DFT results

Compound, Space group, Case, Functional, Remark, Result, experiment
UH2O4, Cmce, "N dopant on an O site (2-fold site), 1 in 24", PBEsol, -, calculated widest gap in the density of states around E_F 1.427 eV; calculated gap between the highest occupied and lowest unoccupied levels 0.203 eV, -
Ba3GeO5, P-43m, "Cs dopant on a Ba site, 1 in 12", HSE06, -, calculated widest gap in the density of states around E_F 2.607 eV; calculated gap between the highest occupied and lowest unoccupied levels 0.814 eV; M_tot per cell 1 μB; maximum site-projected spin moment 0.491 μB, -
Ga2Al2AsSb3, Pmm2, -, HSE06, -, calculated widest gap in the density of states around E_F 0.847 eV; calculated gap between the highest occupied and lowest unoccupied levels 0.847 eV, -
NiAs-type BaO, P63/mmc, "Gd substituting for Ba, 1 in 18", RS-DDH, "doubtful: the k-mesh, or the interpolation on it, may be too coarse", calculated widest gap in the density of states around E_F 3.708 eV, undoped BaO (Fm-3m): band gap 4.2 eV (single crystal)
4H-stannic sulfide, -, "Pd dopant on a Sn site, 1 in 8", MS-PBEl, -, calculated widest gap in the density of states around E_F 1.339 eV; calculated gap between the highest occupied and lowest unoccupied levels 1.339 eV, "undoped SnS2 (4-layer polytype, P63mc): band gap 2.22 eV (optical absorption)"
ordered GeS0.5Se0.5, Pmn21, -, LDA, -, calculated widest gap in the density of states around E_F 0.903 eV; calculated gap between the highest occupied and lowest unoccupied levels 0.903 eV, "GeS0.5Se0.5 (alloy, Pnma): band gap 1.38 eV (polarised absorption and photoreflectance)"
K2MgC2O6, R-3m, "neutral O vacancy, 33-atom cell", HSE06, -, calculated widest gap in the density of states around E_F 4.587 eV; calculated gap between the highest occupied and lowest unoccupied levels 4.587 eV, -
demicheleite-(Br) (bismuth thiobromide), -, "Cl dopant on a Br site, 1 in 8", PBE0@PBE, -, calculated widest gap in the density of states around E_F 3.307 eV; calculated gap between the highest occupied and lowest unoccupied levels 3.307 eV, "undoped BiSBr (SbSI type, Pnma): band gap 1.88 eV"
Ga2AlN3, P31m, "Si substituting for Ga (site 1 of 2), 1 in 12", HSE06, -, calculated widest gap in the density of states around E_F 3.765 eV; calculated gap between the highest occupied and lowest unoccupied levels 0.000 eV, "Ga2AlN3 (alloy, P63mc): band gap 4.09 eV (film, photoluminescence peak)"
ordered Ga0.125Al0.875N, Fmm2, -, DSH, -, calculated widest gap in the density of states around E_F 5.066 eV; calculated gap between the highest occupied and lowest unoccupied levels 5.066 eV, -
CsCl2, I4/mmm, "K dopant on a Cs site, 1 in 10", PBEsol, -, calculated widest gap in the density of states around E_F 2.546 eV; calculated gap between the highest occupied and lowest unoccupied levels 2.546 eV, -
Sc2MnS4, I41/amd, "In dopant on a Sc site, 1 in 8", N12-SX, not the ground state, calculated widest gap in the density of states around E_F 1.694 eV; calculated gap between the highest occupied and lowest unoccupied levels 1.694 eV; M_tot per cell 20 μB; maximum site-projected spin moment 4.274 μB, -